formula, symmetry, system, expt., functional, result
Pb3SnTi2O9, P4mm, -, -, DFT-PBEsol, volume per atom 12.9 Å³ per atom
RuCo3Si4, "R3, #146", -2% biaxial strain parallel to (0001), -, DFT-PBE, net magnetization 0.12 Bohr magnetons per atom
TiSiC2, R3m, -, -, optB88-vdW, lowest optical-branch frequency at the BZ center (negative for an imaginary mode) 167.4 1/cm
WSeTe, "P-3m1, #164", -, -, HSE06@PBE, computed direct band gap 1.805 eV
ordered In0.5Al0.5Sb, "Cm, #8", +1% biaxial strain parallel to (100), -, DFT (r2SCAN), DOS near E_F (about ±0.2 eV) 0.411 states/eV per atom
LiSr3TaO6, R-3c, -, -, revPBE, computed direct band gap 3.890 eV
BaPbTiSnO6, "P42/mmc, #131", -2.4% axial strain in the [001] direction, -, DFT-PBE, mean lateral strain ε_lat 0.689 %
α-quartz BeF2, P3121, -0.75% biaxial strain in the (0001) plane, "unstrained BeF2 (P3121): volume 11.21 Å³/atom (100 K, diffraction)", DFT-PBEsol, volume per atom 11.1 Å³ per atom